tetragonal Ti-Fe-Cd compound TiFe3Cd2 in P4/mmm, no. 123 was studied in PBEsol, where its density of states within about 0.2 eV of the Fermi level equals 0.913 states/eV per atom, its spin polarisation near the Fermi level equals -49.17 % and its largest spin moment on one atom equals 2.589 μB.
In the lab, Fe3Pb4O8Cl (P4/mmm) at ambient pressure shows an ordered moment of 3.94 μB (for Fe, 10 K, neutron powder diffraction). tetragonal Fe3Pb4O8Cl in P4/mmm, no. 123 (6 GPa) was studied in PBEsol, where its density of states within about 0.4 eV of the Fermi level equals 0.419 states/eV per atom, its spin polarisation near the Fermi level equals -67.09 % and its largest spin moment on one atom equals 3.293 μB.
Within TASK, monoclinic C13H10P4O5 in C2, no. 5 (remark: doubtful) is found to have a hole mass (harmonic mean over directions) of 3.257 m_e.
Within r2SCAN, orthorhombic Hf-Pt-Ga-Bi compound Hf2Pt2GaBi in Fdd2, no. 43 is found to have a computed band gap of 0.95 eV.
Experiment gives InSe (R3m) a band gap of 1.29 eV (γ). Within r2SCAN+D3(BJ), γ-InSe in R3m is found to have a computed band gap of 0.83 eV.
Within PBEsol, hexagonal BaAl2In2O7 (barium aluminum indium oxide) in P63/m, no. 176 (4.5 GPa) is found to have an electron effective mass of 0.36 m_e.
Within r2SCAN, trigonal Rb2Sn2AsBi in P3m1, no. 156 is found to have a volume of 37.5 Å³/atom.
Within WC, rhombohedral Li3CuCl4 (lithium copper chloride) in R3m, no. 160 is found to have a hole mass (harmonic mean over directions) of 1.471 m_e, a shear modulus (Hill average) of 6.87 GPa, a Young's modulus (Hill average) of 19.28 GPa, an elastic constant C11 of 47.33 GPa and an elastic constant C12 of 31.05 GPa.
Within r2SCAN, Sr4Cr3O10 in I4/mmm (+0.8% biaxial strain in the (001) plane) (remark: not the ground state) is found to have a volume of 12.0 Å³/atom.
rhombohedral ZrTi3Se8 (zirconium titanium selenide) in R-3m, no. 166 was studied in r2SCAN+rVV10, where its formation energy equals -1.35 eV/atom.
trigonal GaTlSTe in P3m1, no. 156 (ε_biax = +1% in the (0001) plane) was studied in r2SCAN+D3(BJ), where its density of states within about 0.2 eV of the Fermi level equals 0.074 states/eV per atom, its energy relative to the unstrained cell equals 1.229 meV/atom and its mean in-plane stress, positive in tension equals 0.720 GPa.
Within r2SCAN+D3(BJ), triclinic CH3N3O2Se in P-1, no. 2 (4 GPa) is found to have a lowest optical phonon at the zone centre (negative if imaginary) of 55.49 cm⁻¹.
Within HSE06, monoclinic CuP2MoSe6 in C2/c, no. 15 is found to have a computed band gap of 1.19 eV.
Within PBEsol, monoclinic Ru-Mn-Ag compound RuMn3Ag2 in Pm, no. 6 is found to have a volume of 14.4 Å³/atom.
When unstrained Fe3Si (DO3, Fm-3m) is measured, the saturation moment per atom is 1.2 μB (extrapolated to 0 K). Fe3Si in Fm-3m (-4.5% uniaxial strain along [111], other dimensions held) was studied in HSE06, where its magnetic moment equals 1.98 μB/atom.
Within r2SCAN, monoclinic AlBa2SiP in P21/m, no. 11 is found to have an electron effective mass of 0.42 m_e.
Within PBEsol, tetragonal dimolybdenum nitride (under +2.4% shear between [110] and [001]) is found to have a density of states within about 0.2 eV of the Fermi level of 0.674 states/eV per atom, an energy relative to the unstrained cell of 1.252 meV/atom and a shear stress of 1.526 GPa.
cubic Hf2Co6B (hafnium cobalt boride) in Fm-3m, no. 225 (ε_biax = +1.5% in the (001) plane) was studied in PBEsol, where its density of states within about 0.2 eV of the Fermi level equals 0.770 states/eV per atom, its spin polarisation near the Fermi level equals -7.42 %, its largest spin moment on one atom equals 0.447 μB, its magnetocrystalline anisotropy (positive for an easy axis) equals 0.007 meV/atom, its magnetocrystalline anisotropy per volume (positive for an easy axis) equals 0.093 MJ/m³ and its orbital moment of the most magnetic element equals 0.018 μB.
Within HSE06, monoclinic Ag2CuS2 (silver copper sulfide) in P21/c, no. 14 is found to have a computed band gap of 0.00 eV.
Within r2SCAN, orthorhombic KCO2H in Cmcm, no. 63 (ε_biax = +1% in the (100) plane) is found to have an onset of strong absorption (10 per μm) of 5.997 eV, a reflectance at 589 nm of 4.712 %, a refractive index at 589 nm of 1.554, an extinction coefficient at 589 nm of 0.000, a refractive index at 193 nm of 1.984 and an extinction coefficient at 193 nm of 0.654.
hexagonal Zr-Pt-Al compound ZrPtAl in P-62m, no. 189 (-3% uniaxial strain parallel to [1-100]) was studied in r2SCAN, where its lattice constant a equals 6.668 Å, its lattice constant c equals 4.061 Å, its density equals 9.847 g/cm³, its mean distance to the nearest neighbour equals 2.647 Å, its shortest distance from Al to its first shell of neighbours equals 2.560 Å and its longest distance from Al to its first shell of neighbours equals 3.194 Å.
Within PBEsol, cubic Ti-Cu-Pt-Al compound TiCuPtAl in F-43m, no. 216 (remark: without LO-TO splitting) is found to have a highest zone-center phonon of 286 cm-1.
tetragonal Rh-Ga compound RhGa2 in P4/mmm, no. 123 was studied in MACE-MPA-0 (machine-learned potential), where its bulk modulus equals 121 GPa.
cubic carbon diselenide in Pa-3, no. 205 (0.5 GPa) was studied in LDA, where its volume equals 24.8 Å³/atom.
Within r2SCAN+rVV10, Cu6Si2O7 in C2/m is found to have a computed band gap of 0.43 eV.
Within r2SCAN, IrTi7 in I4/mmm is found to have a volume of 16.4 Å³/atom.
Within r2SCAN, monoclinic Ta-Nb-Co compound TaNbCo2 in P21/m, no. 11 is found to have a density of states within about 0.2 eV of the Fermi level of 0.505 states/eV per atom.
tetragonal Ca2Zr2N5 (calcium zirconium nitride) in P4/mmm, no. 123 (same cell size and shape as Ba2Zr2N5) was studied in r2SCAN, where its computed band gap equals 0.00 eV.
Ba2GaNbO6 in Fm-3m was studied in r2SCAN, where its computed band gap equals 3.74 eV.
hexagonal CdCaPH in P63mc, no. 186 (ε_biax = -2% in the (0001) plane) was studied in HSE06, where its lattice constant a equals 4.164 Å, its lattice constant c equals 10.00 Å, its density equals 4.079 g/cm³, its mean distance to the nearest neighbour equals 2.190 Å, its shortest distance from P to its first shell of neighbours equals 2.549 Å and its longest distance from P to its first shell of neighbours equals 2.549 Å.
Within MACE-MPA-0 (machine-learned potential), orthorhombic V-W-Pd compound V6WPd in Pmmm, no. 47 is found to have an energy relative to the I4/mmm order of -7.246 meV/atom.
cubic Co-Al compound Co7Al in Fm-3m, no. 225 (ε_biax = -0.8% in the (001) plane) was studied in v2-sregTM, where its density of states within about 0.2 eV of the Fermi level equals 0.676 states/eV per atom, its spin polarisation near the Fermi level equals -40.55 % and its largest spin moment on one atom equals 1.652 μB.